First-principles data

When NbLu$_3$O$_7$ in Cmcm is calculated with SevenNet-0 (machine-learned potential), the Θ$_D$ (elastic) is 346.5 K. We ran HSE06 on an Au substitutional on Pd (next to 4 Ag and 8 Pd) in AgPd$_6$Hf in P4/mmm (1 in 24) and found that its density of states within about 0.4 eV of the Fermi energy is 0.454 states/eV per atom. We ran GGA-PBEsol on Zn substituting for Cu in Cu2HgSnTe4 in I-42m (1 in 8) and found that its substitution energy is -0.23 eV. When Pd3Cu3Au2 in Cmmm is calculated with r²SCAN, the avg. distance from Au to its 12 NNs is 2.734 Å. When a (010)-oriented surface of Ga$_3$PtSc$_2$YGe$_2$ in Amm2 (11.9 Å film) is calculated with HSE06, the density of states within about 0.2 eV of the Fermi energy is 0.147 states/eV per atom. We ran LDA on the (101) surface of Mg2Y3Sc in P4/mmm (10.4 Å film) and found that its calculated E$_{gap}$ is 0.00 eV. We ran HSE06 on Au substituting for Pd in MgPtPd2 in P4/mmm (1 in 16) and found that its substitution energy is 0.09 eV. We ran r²SCAN on a neutral Sn vacancy in AuCu3-type lanthanum tristannide (32-atom cell, Sn-rich) (remark: doubtful: it includes the strain energy of another functional's geometry) and found that its E$_{form}$ is 0.35 eV. We ran GGA-PBEsol on Ag3RhPt5 in Fmm2 and found that its bulk modulus B$_0$ is 217 GPa. When Bi substituting for Sr in RaSrBr4 in R-3m (1 in 4) is calculated with r²SCAN, the total spin moment per cell is 0.998 μ_B and the highest spin moment of any atom is 0.470 μ_B. We ran OFR2 on Al$_3$RhMg$_3$Si$_2$ in P$\bar{6}$2m (remark: doubtful) and found that its density of states within about 0.2 eV of the Fermi energy is 0.377 states/eV per atom. We ran HSE06 on NiY$_6$Br$_{10}$ in P$\bar{1}$ and found that its lattice parameter a is 7.303 Å, its b lattice parameter is 9.095 Å and its lattice constant c is 9.136 Å. When Ni$_5$Pd$_2$Co$_2$ in C2/m is calculated with r²SCAN, the bulk modulus B$_0$ is 203 GPa. We ran GGA-PBEsol on CuAuPtTi in I$\bar{4}$m2 and found that its density of states within about 0.4 eV of the Fermi energy is 0.781 states/eV per atom. We ran r²SCAN+D3(BJ)-ATM on Cd substituting for Cu in BeCu2SiTe4 in I-42m (12.5% Cd) and found that its calculated HOMO-LUMO gap is 0.000 eV. When a (100)-oriented surface of GaIn$_3$Sc$_2$N$_6$ in C2/m (9.6 Å film) is calculated with HISS+SOC, the calculated E$_{gap}$ is 0.71 eV. We ran GGA-PBEsol on Sn$_2$CdPbTe$_2$Se$_2$ in Pmmm and found that its mass per unit volume is 7.109 g/cc, its average nearest-neighbour interatomic distance is 3.002 Å, its lattice parameter a is 4.310 Å, its b lattice parameter is 6.095 Å, its lattice constant c is 8.627 Å and its avg. distance from Se to its 6 NNs is 3.050 Å. We ran GGA-PBEsol on an Au substitutional on Zn (site 2 of 2) in Zn$_3$AgTi$_{12}$ in P4/mmm (1 in 6) and found that its substitution energy is -0.52 eV. We ran HSE06 on a Ca substitutional on Ba (9-fold site) in Hf$_2$Ba$_3$O$_7$ in I4/mmm (1 in 6) and found that its calculated largest eigenvalue gap in the neighborhood of the Fermi level is 5.201 eV and its calculated HOMO-LUMO gap is 5.201 eV. When a (001) thin film of Ni$_3$La$_3$Ge$_2$ (about 8 Å thick (on the ordered crystal's own axes)) is calculated with vdW-DF2, the calculated E$_{gap}$ is 0.00 eV. When a K substitutional on Sr in CoRuSrAs$_2$ in I$\bar{4}$m2 (1 in 5) is calculated with GGA-PBEsol, the density of states within about 0.4 eV of the Fermi energy is 0.430 states/eV per atom. When Zn$_2$Sr$_5$ in C2/c is calculated with PET-OMat-S (machine-learned potential), the bulk modulus B$_0$ is 16 GPa. When a (10$\bar{1}$0)-oriented surface of SnIrLu in P$\bar{6}$2m (6.4 Å film) is calculated with r²SCAN, the γ$_{surf}$ is 1.57 J/m². We ran GAM on a neutral Ga vacancy (next to 1 As and 3 Sb) in In5Ga2AsSb6 in Cm (42-atom cell) and found that its calculated HOMO-LUMO gap is 0.000 eV. We ran HSE06 on a (001)-oriented surface of IrTaSi in Pnma (10.9 Å film) and found that its density of states within about 0.2 eV of the Fermi energy is 0.493 states/eV per atom. We ran r²SCAN on a neutral Nb vacancy (site 3 of 4) in Nb$_4$Ta$_2$C$_3$ in Cm (27-atom cell) and found that its density of states within about 0.4 eV of the Fermi energy is 0.434 states/eV per atom. We ran r²SCAN+rVV10 on a (11$\bar{2}$0)-oriented surface of Sn$_4$AuNi$_2$ in R$\bar{3}$m (8.4 Å film) and found that its work function is 4.67 eV. When a neutral Sr vacancy (9-fold site) in Sr$_2$As in I4/mmm (30-atom cell, As-rich) is calculated with PET-OMat-S (machine-learned potential), the E$_{form}$ is -0.29 eV. We ran r²SCAN on h-yttrium indate and found that its lattice parameter a is 6.288 Å and its lattice constant c is 12.27 Å. Experiment gives YInO3 (P63cm) a = 6.26, c = 12.249 Å (diffraction). We ran HSE06 on a neutral Te interstitial in Cd$_5$MgTe$_6$ in R3 (24-atom cell) and found that its calculated largest eigenvalue gap in the neighborhood of the Fermi level is 0.937 eV and its calculated HOMO-LUMO gap is 0.937 eV. We ran PET-OMAD-S (machine-learned potential) on YNbSe4 in I41/a and found that its enthalpy of formation is -1.00 eV/atom. We ran HSEsol on S substituting for Se in Y2Ga2Se in R-3m (1 in 7) and found that its density of states within about 0.4 eV of the Fermi energy is 0.187 states/eV per atom.